Calculated properties

| compound | space group | system | method | remark | result | lab value |
|---|---|---|---|---|---|---|
| Na₃AlAsP | C2/m | - | DFT-r2SCAN | - | static dielectric constant ε_0 16.2 | - |
| VNbW₂C₂ | Pm | - | DFT (LDA) | doubtful: it includes the strain energy of another functional's geometry | heat of formation -0.33 eV/atom | - |
| Fe₄Pd₃Pt | C222 | - | DFT-r2SCAN | - | average DOS within approximately ±0.4 eV of the Fermi level 0.767 states/eV per atom; spin polarization near the Fermi level -68.29 %; maximum local spin moment 3.284 μ_B; formation energy referenced to the I41/amd phases of FePt and FePd -11.15 meV/atom | - |
| Fe₂Bi₂O₇ | C2/m | - | vdW-DF-cx | - | V/N 15.3 Å3/atom | - |
| sodium hydrosulfide | I4/m | +2.4% biaxial strain parallel to (001) | PBEsol+D3 | - | strain energy E_s 2.787 meV/atom; average in-plane stress (σ_xx + σ_yy)/2 (tensile > 0) 1.338 GPa | - |
| aluminum selenide | Cc | -2% biaxial strain parallel to (001) | DFT-r2SCAN | - | lowest zone-center optical phonon frequency (negative if imaginary) 57.28 cm-1; ε_∞ (isotropic average) 5.501; zero-frequency electronic refractive index (directional average) 2.345 | - |
| β-CoGa | - | +2% biaxial strain parallel to (111) | r2SCAN-L | - | V/N 11.9 Å3/atom | unstrained CoGa (Pm-3m): volume = 11.98 Å³/atom (diffraction) |
| FrRuF₆ | R3̄ | - | DFT-PBEsol | - | V/N 19.0 Å3/atom | - |